Computed values

Q: What does DFT-r2SCAN give for β-LiAl (space group No. 227) (remark: without LO-TO splitting)?
A: The highest optical phonon frequency at Γ is 364 1/cm.

Q: What does DFT-PBEsol give for Ga6 Nb1 V1 (space group No. 12)?
A: The lattice parameter along the a axis is 9.357 Å, the b lattice parameter is 3.741 Å, the lattice constant c is 7.480 Å, the calculated density is 7.782 g/cm^3, the mean NN distance is 2.629 Å and the interaxial angle β in the conventional cell is 113.6 deg.

Task: estimate the DFT-PBEsol result for Fe1 Ru1 S4 (space group No. 10) (+1% equibiaxial strain in (010)).
Answer: theoretical electronic band gap 0.71 eV

Q: What does DFT (LDA) give for IrCu2Al6 (space group P2/m) (at 4 GPa)?
A: The N(E) within ~0.2 eV of EF is 0.322 states/eV per atom.

Task: estimate the DFT-PBEsol result for In3GaN4 (space group Pm).
Answer: d_min(N–first shell) 1.937 Å and maximum first-shell N–neighbour separation r_max 2.184 Å

Q: What does DFT-PBEsol give for O6 Pb2 Sn1 Ti1 (space group No. 14)?
A: The mean distance d_avg of the 6 nearest atoms from the Sn site is 2.058 Å.

Q: What does DFT-PBE give for C2 Hf2 N3 Ti3 (space group No. 160) (-2.4% equibiaxial strain in (0001))?
A: The theoretical electronic band gap is 0.00 eV.

Q: What does PBE+D3 give for F4 Na3 Rb1 (space group No. 221) (remark: doubtful)?
A: The harmonic mean of the directional hole effective masses is 1.638 m_e.

Task: estimate the DFT-PBE result for hollandite-type KRu₄O₈ (under uniaxial strain of +0.5% in the [001] direction).
Answer: average strain perpendicular to the loading direction -0.164 %

Task: estimate the SCAN result for L10 FePd (ferromagnetic).
Answer: magnetic moment 1.72 μ_B/atom
In experiments on Fe0.5Pd0.5 (alloy, Fm-3m), the saturation moment per atom is 1.604 μB.

Q: What does GW (G0W0 from PBE) give for Hf1 O2 (space group No. 137) (-2% equibiaxial strain in (001))?
A: The theoretical Eg (direct) is 6.249 eV.
In the lab, unstrained Hf1 O2 (phase not stated) shows a smallest direct gap of 5.9 eV.

Q: What does HSE06@PBE give for Cd1 Se2 Zn1 (space group No. 8)?
A: The theoretical Eg (direct) is 1.791 eV.
Experiment gives Cd1 Se2 Zn1 (alloy, F-43m) a band gap of 2.1 eV (experimental value quoted from Adachi's 2009 compilation).